Calculated properties

Ir substituting for Si in chalcopyrite MgSiP2 (space group I-42d) (1 in 10) was studied in DD-RSH-CAM (remark: doubtful: the moment doesn't fit the electron count, so bands are partly filled on this k-mesh), where its calculated largest E_g near the Fermi energy equals 0.790 eV, its calculated highest occupied to lowest unoccupied eigenvalue gap equals 0.000 eV, its net magnetic moment of the simulation cell (spin only) equals 0.500 Bohr magnetons and its maximum local spin moment equals 0.204 Bohr magnetons. Experiment gives undoped MgSiP2 (I-42d) a band gap of 2.2 eV. Within r2SCAN, Y3Ca (space group P6_3/mmc, No. 194) is found to have an a of 7.431 Å and a unit-cell parameter c of 5.842 Å.